Formula  Space group  System  Functional  Volume [Å³/atom]  experiment
hexagonal tungsten carbide  -  -  AM05  10.3  volume 10.38 Å³/atom (diffraction)
C  R-3m  +1.2% biaxial strain in the (0001) plane  GFN1-xTB (tight binding)  8.8  unstrained C (Fd-3m): volume 5.67 Å³/atom (303 K, diffraction)
half-Heusler hafnium nickel tin  F-43m  +1.2% biaxial strain in the (001) plane  PBEsol  18.6  unstrained HfNiSn (F-43m): volume 18.77 Å³/atom (diffraction)
tetragonal TiZr2N3  I4/mmm  -  MACE-MPA-0 (machine-learned potential)  11.5  -
cubic Ca2Pb (dicalcium plumbide)  Fm-3m  -  PBEsol  35.6  -
hexagonal Li7Mg  P-6m2  -  PET-OMAD-S (machine-learned potential)  20.2  -
rhombohedral ScAlN2  R3m  -  PET-OMAD-S (machine-learned potential)  12.3  -
cubic MgCNi3  Pm-3m  -1.2% biaxial strain in the (001) plane  PBEsol  10.6  -
cubic CaF2 (calcium fluoride)  Fm-3m  at 4 GPa  PBE  13.4  CaF2 (Fm-3m) at ambient pressure: volume 13.59 Å³/atom (diffraction)
LaSc3P4  Pm-3m  -  LDA  20.0  -
rhombohedral AlCu  R-3m  -  LDA  13.0  AlCu (C2/m): volume 14.03 Å³/atom (diffraction)
2H-copper scandium oxide  P6_3/mmc  -  revPBE  13.3  volume 12.77 Å³/atom (100 K, diffraction)
B2 PdCu  Pm-3m  -1.5% biaxial strain in the (110) plane  MEAM (force field)  12.5  unstrained PdCu (Pm-3m): volume 13.34 Å³/atom (diffraction)
trigonal BaCd2Sb2  P-3m1  -  PBEsol  31.5  -
cubic Hg4Se3S  P-43m  -  PBEsol  28.1  -
CsRbBr2  P4/mmm  -  LDA  40.4  -
tetragonal LiBPbO4  I-4  -  PBEsol  11.7  -
rhombohedral CdHgTe2  R3m  -  PET-OMAD-S (machine-learned potential)  34.4  -
trigonal InAlP2  P3m1  -  GFN1-xTB (tight binding)  23.8  -
calcite-type lutetium borate  -  -  PET-OMat-S (machine-learned potential)  11.3  volume 11.31 Å³/atom (diffraction)
K8SeS3  Pm-3m  -  PBEsol  33.5  -
tetragonal BGaAl2N4  I-4  -  PBEsol  9.4  -
Sr  Fm-3m  -  PBE  56.7  volume 56.32 Å³/atom (diffraction)
BN  F-43m  +2% biaxial strain in the (001) plane  PBEsol  6.0  unstrained BN (F-43m): volume 5.91 Å³/atom (diffraction)
bcc vanadium  -  at 8 GPa  PET-OMat-S (machine-learned potential)  12.9  V (Im-3m) at ambient pressure: volume 13.89 Å³/atom (diffraction)
AlB2N3  I-4m2  -  revPBE  7.5  -
NiH  Fm-3m  -  r2SCAN  6.3  -
tetragonal W7Ta  P-4m2  -  PBE  16.6  -
wurtzite zinc telluride  P6_3mc  +1.6% uniaxial strain along [0001]  PET-OMAD-S+D3(BJ) (machine-learned potential)  27.2  unstrained ZnTe (P63mc): volume 27.59 Å³/atom (diffraction)
HfNi2Si2  Fmmm  -  PET-OMAD-S (machine-learned potential)  13.3  -
cubic Hg4SeS3  P-43m  -  PET-OMAD-S (machine-learned potential)  26.2  -
TiAl  P4/nmm  4 + 4 superlattice  PBEsol  16.3  -